CoNiSi (100) in Pmn21, thickness t = 3.7 Å by r²SCAN => N(E) within ~0.2 eV of EF 1.355 states/eV per atom
MoRe2Se4 in P1, W substituting for Re (site 2 of 4), 1 in 8 by PBEsol => substitution energy 0.12 eV
boron nitride (BN), aluminum on the boron site (Al_{B}) in a sheet, 1 out of 16 by r2SCAN+rVV10 (remark: doubtful) => electron affinity 1.74 eV
rhodium dioxide (RhO2) in P42/mnm, (100)-oriented surface, thickness t = 11.2 Å by SevenNet-l3i5 (machine-learned potential) => E_surf 1.45 J/m^2
NbNO in I41md, (100) surface, 3.9 Å film by HSE06@PBE => calculated Eg^dir 3.367 eV; vs lab value: NbNO (P21/c): band gap 2.3 eV (film, 40 nm, (100) face, absorption edge from transmittance and reflectance)
GeS, sheet by PBE => calculated energy gap 1.78 eV
B3 magnesium selenide, indium on the magnesium site (In_{Mg}), 1 out of 27 by r²SCAN (remark: doubtful: it includes the strain energy of another functional's geometry) => substitution energy 2.74 eV
HfWN2 (11-20) in P-6m2, thickness t = 7.4 Å by PBE => nearest-neighbor distance averaged over all atoms 2.125 Å, slab thickness between the outermost nuclei 6.049 Å, min. internuclear distance 2.014 Å
ordered CdS0.5Se0.5 in P4/nmm by r²SCAN => unit cell dimension a 3.947 Å, cell parameter along the c axis 11.12 Å, calculated density 6.437 g/cm^3, nearest-neighbor distance averaged over all atoms 2.715 Å, min. internuclear distance 2.669 Å
GeSiN2O in Cm, S substituting for N (next to 2 Ge and 1 Si), 1 in 12 by PBE => calculated width of the largest electronic gap close to EF 2.353 eV, calculated energy gap between occupied and unoccupied states 0.000 eV
Al2GaP2As (11-20) in P3m1, thickness t = 3.9 Å by PW91 (remark: doubtful: it includes the strain energy of another functional's geometry) => E_surf 0.62 J/m^2
BaSr2Cl6 in P-6 by rSCAN => mh* (harmonic average over directions) 1.336 m0
BaCdSbF (100) in P4/nmm, thickness t = 7.0 Å by PBE+D3(BJ) => electron affinity 2.73 eV
tungsten trisulfide (WS3) in P4/ncc, sheet, layer count 1 by r²SCAN => calculated Eg^dir 1.292 eV
HfPtBi in I4mm by SevenNet-0 (machine-learned potential) => elastic stiffness c44 17.06 GPa, ν_VRH 0.389, polycrystalline longitudinal sound velocity 2.959 km s⁻¹, vt (polycrystal) 1.262 km s⁻¹, θD from elastic constants 149.1 K
HfSnS4 in P-3m1, zirconium on the hafnium site (Zr_{Hf}), 1 out of 4 by B3LYP => calculated width of the largest electronic gap close to EF 2.267 eV, calculated energy gap between occupied and unoccupied states 2.267 eV